Task: estimate the RPBE result for Ti3O (11-23) (space group P312).
Answer: DFT-RPBE adsorption energy E_ads of H -1.13 eV

Q: What does r2SCAN give for Mg2OsCu3 (space group R-3m)?
A: The bulk elastic modulus is 130 GPa.

Q: What does HSE06 give for cubic perovskite NbBaO3?
A: The enthalpy of formation is -2.9 eV per atom.

Q: What does r2SCAN give for Cd2PdMg2 (105) (space group I4/mmm)?
A: The work function Φ is 4.1 eV.

Task: estimate the r2SCAN result for Co2CaSi3 (101) (space group I4/mmm) (treated as non-magnetic).
Answer: specific surface energy 1.6 J/m^2

Task: estimate the r2SCAN result for a neutral Ba vacancy in AgBaAs (space group P6_3/mmc) (μ_Ba at the Ba-rich limit).
Answer: E_f 3.5 eV

Q: What does HSE06 give for PbSrO3 (space group P-1)?
A: The computed direct band gap is 2.04 eV and the computed band gap with SOC is 2.04 eV.
Experimentally, PbSrO3 (Pnma) has a band gap of 1.76 eV (optical).

Task: estimate the r2SCANh result for Cu16PbCa7S16 (space group P-3m1).
Answer: crystal density 4.82 g cm⁻³ and E_hull (compound itself excluded from the hull) 9 meV atom⁻¹

Task: estimate the r2SCAN result for scheelite-type MoBaO4.
Answer: self-trapped electron level depth 1.95 eV, electron self-trapping energy 0.88 eV and E_CBM − E_level for an electron self-trapped on molybdenum 1.95 eV

Task: estimate the r2SCAN result for interstitial C in Ca5Ni2Sb (space group I4/mcm).
Answer: binding energy of an extra carbon atom to the host lattice 0.08 eV, V(host + one C atom) − V(host) 8.8 Å³ and C-induced change in net cell magnetic moment (one atom added) 0.00 μ_B

Task: estimate the r2SCAN result for W2La5O12 (space group C2/m).
Answer: elongation of the equilibrium crystal shape 1.07, flatness of the equilibrium crystal habit 1.247, area fraction of the dominant facet family in the Wulff shape 54 %, mean surface energy of the equilibrium morphology 0.92 J/m^2, formation energy of a 5 nm nanoparticle -3.165 eV per atom and sphericity of the Wulff shape 0.89

Q: What does HSEsol give for InHg12Cs12Sb11Se36 (space group Cm)?
A: The computed VBM–CBM gap is 1.7 eV.